Calculated properties

high quartz (SiO₂), +1% biaxial strain in the (0001) plane / mBJ (remark: doubtful: the pseudopotential, basis or grid may have caused an error) / calculated minimum direct energy gap 8.567 eV; vs measured: unstrained SiO2 (P42/mnm): optical gap 8.75 eV (single crystal, 290 K, optical absorption threshold)
Ga₃AlN₄ (space group #6), -3% biaxial strain in the (001) plane, other dimensions held / GLLB-SC / calculated minimum direct energy gap 4.425 eV; vs measured: Ga3AlN4 (alloy, P63mc): band gap 3.95 eV (film, 106 nm, 300 K, spectroscopic ellipsometry)
HfSnO₄ (space group #26) / HSE06 / calculated minimum direct energy gap 4.424 eV
MgGeSn₄O₆ (space group #99), at 3 GPa / HSE06@PBE / calculated minimum direct energy gap 1.660 eV